Calculated properties

| crystal | space group | system | theory | volume [Å³/atom] | measured |
|---|---|---|---|---|---|
| trigonal InBNP | P3m1 | - | MACE-MPA-0 (machine-learned potential) | 14.2 | - |
| trigonal Fe-Ag-In-Al compound FeAg<sub>3</sub>InAl<sub>5</sub> | P3m1 | - | PBE | 17.7 | - |
| orthorhombic barium calcium silver silicide (BaCaAg<sub>2</sub>Si<sub>2</sub>) | Pmm2 | - | PET-MAD-S 1.6 (machine-learned potential) | 25.4 | - |
| orthorhombic barium metatitanate | Amm2 | -1% (001) biaxial strain | optB88-vdW | 13.1 | unstrained BaTiO3 (Amm2): volume = 12.85 Å³/atom (diffraction) |
| monoclinic gallium aluminum oxide (Ga<sub>3</sub>AlO<sub>6</sub>) | Cm | -1% (010) biaxial strain | MACE-MPA-0+D3(BJ) (machine-learned potential) | 10.2 | - |
| tetragonal Mg-Pb compound MgPb | P4/mmm | +3.6% (001) biaxial strain | LDA | 24.9 | - |
| CdO | F-43m | - | PBEsol+U | 16.3 | CdO (Fm-3m): volume = 12.94 Å³/atom (diffraction) |
| bcc vanadium metal | - | - | r²SCAN+rVV10 | 13.2 | volume = 13.86 Å³/atom (diffraction) |
| orthorhombic vanadium cobalt nickel silicide (VCo<sub>2</sub>NiSi<sub>2</sub>) | Pmn2<sub>1</sub> | - | SevenNet-l3i5 (machine-learned potential) | 11.7 | - |
| hexagonal TlGaSeTe | P-6m2 | - | PET-OMat-S+D3(BJ) (machine-learned potential) | 30.5 | - |
| rhombohedral zirconium titanium niobium nitride (ZrTi<sub>2</sub>Nb<sub>2</sub>N<sub>5</sub>) | R3m | -3.6% strain applied along the [0001] axis | PET-MAD-S 1.6 (machine-learned potential) | 10.5 | - |
| cubic yttrium(III) phosphide | Fm-3m | - | PBEsol | 22.0 | volume = 22.57 Å³/atom (diffraction) |